Computed values

According to HSE06, Ca2N8Si5 (Cc) has a calculated least direct gap of 4.90 eV. According to HSE06, scheelite-type MoO4Sr has a calculated least direct gap of 5.41 eV, a density of 4.64 g/cm³ and an energy above competing phases of -267 meV/atom. Measurements on it find a density of 4.662 g/cm³ (298 K). According to HSE06, Cu3Se2TaTe2 (Cmm2) has a calculated least direct gap of 2.56 eV, a calculated band gap with spin-orbit coupling of 1.88 eV, a density of 6.37 g/cm³ and an energy above competing phases of 1 meV/atom. At the HSE06+D3 level, AgI3Pb (Cmc21) shows a calculated least direct gap of 3.06 eV, a density of 6.13 g/cm³ and an energy above competing phases of 35 meV/atom. At the HSE06 level, O4SnZr (P2/c) shows a calculated least direct gap of 5.47 eV, a density of 6.25 g/cm³ and an energy above competing phases of 37 meV/atom. According to HSE06, Se2TeZn3 (Imm2) has a calculated least direct gap of 1.99 eV, a density of 5.33 g/cm³ and an energy above competing phases of 16 meV/atom. At the HSE06 level, Bi2SiO5 (Cmc21) shows a calculated least direct gap of 4.06 eV, a density of 7.74 g/cm³ and an energy above competing phases of 22 meV/atom. According to HSE06, Ba2HfS4 (I4/mmm) has a calculated least direct gap of 1.78 eV and a calculated band gap with spin-orbit coupling of 1.62 eV. At the rev-vdW-DF2 level, Br3SrTl (Cmcm) shows a calculated least direct gap of 3.69 eV. At the HSE06 level, GaO6Y3 (Cmc21) shows a calculated least direct gap of 5.60 eV and a calculated band gap with spin-orbit coupling of 5.47 eV. In the lab, it shows a band gap of 5.49 eV (powder, UV-visible absorption). At the HSE06 level, scheelite-type GeHfO4 shows a calculated least direct gap of 6.40 eV and a calculated band gap with spin-orbit coupling of 6.24 eV. According to r2SCAN, scheelite-type KO4Tc has a calculated least direct gap of 3.73 eV. According to HSE06, Br7STa3 (Cm) has a calculated least direct gap of 1.59 eV. According to HSE06, NaSr3TaO6 (R-3c) has a calculated least direct gap of 5.47 eV. According to HSE06, F5RbTh (C2/c) has a calculated least direct gap of 9.34 eV. According to HSE06, pyrochlore O7Ti2Y2 (Fd-3m) has a calculated least direct gap of 4.53 eV and a calculated band gap with spin-orbit coupling of 4.51 eV.